{"formula": "GeNBr", "sg": "Cm", "xc": "r2SCAN+rVV10", "heat of formation [eV atom⁻¹]": -0.4}
{"formula": "LiMnCoNi", "sg": "F4̄3m", "xc": "DFT-PBE", "theoretical bandgap [eV]": 0.0}
{"formula": "Rb₂MgNiF₆", "sg": "P4/mmm", "xc": "r2SCAN+U", "heat of formation [eV atom⁻¹]": -3.1}
{"formula": "Ba2HfSnO6", "sg": "Fm-3m", "xc": "HSEsol", "theoretical bandgap [eV]": 6.1}
{"formula": "EuSO4", "sg": "Pnma", "xc": "hybrid DFT (HSE06)", "Eg (HSE06) [eV]": 4.19}
{"formula": "K₄ZnAs₂", "sg": "R3̄m", "xc": "DFT (r2SCAN)", "average volume per atom [Å3/atom]": 36, "measured": "volume 36.67 Å³/atom (293 K, diffraction)"}
{"formula": "TlAuS₂", "sg": "P2₁/c", "xc": "DFT (r2SCAN)", "magnetic moment [μ_B/atom]": 0.0}
{"formula": "Cr3IrO7F", "sg": "Amm2", "xc": "DFT (r2SCAN)", "magnetic moment [μ_B/atom]": 0.5}
{"formula": "BaMn2Sb2", "sg": "I4/mmm", "xc": "DFT-PBE", "theoretical bandgap [eV]": 0.2, "measured": "band gap 0.41 eV (tetragonal ThCr2Si2-type, four-probe electrical resistivity)"}
{"formula": "K₃BP₂", "sg": "C2/c", "xc": "DFT-PBE", "heat of formation [eV atom⁻¹]": -0.4}
{"formula": "Y2FeSbO7", "sg": "Imma", "xc": "r2SCAN+U", "magnetic moment [μ_B/atom]": 0.0}
{"formula": "Rb2Mn2O3(SeO4)2", "sg": "R3", "xc": "r2SCAN+U", "mass density [g cm⁻³]": 3.69, "decomposition energy ΔEd (compound minus competing phases) [meV per atom]": 187}
{"formula": "AgTe3", "sg": "P21/c", "xc": "DFT (r2SCAN)", "average volume per atom [Å3/atom]": 34, "measured": "AgTe3 (R3m): volume 28.44 Å³/atom (diffraction)"}
{"formula": "RbCuF₄", "sg": "I4/mcm", "xc": "hybrid DFT (HSE06)", "heat of formation [eV atom⁻¹]": -2.0}
{"formula": "Li₂MnF₅", "sg": "C2/c", "xc": "r2SCAN+U", "average volume per atom [Å3/atom]": 10, "measured": "volume 10.62 Å³/atom (diffraction)"}
{"formula": "GdRu₂CP", "sg": "Cmcm", "xc": "DFT (r2SCAN)", "bulk elastic modulus [GPa]": 201}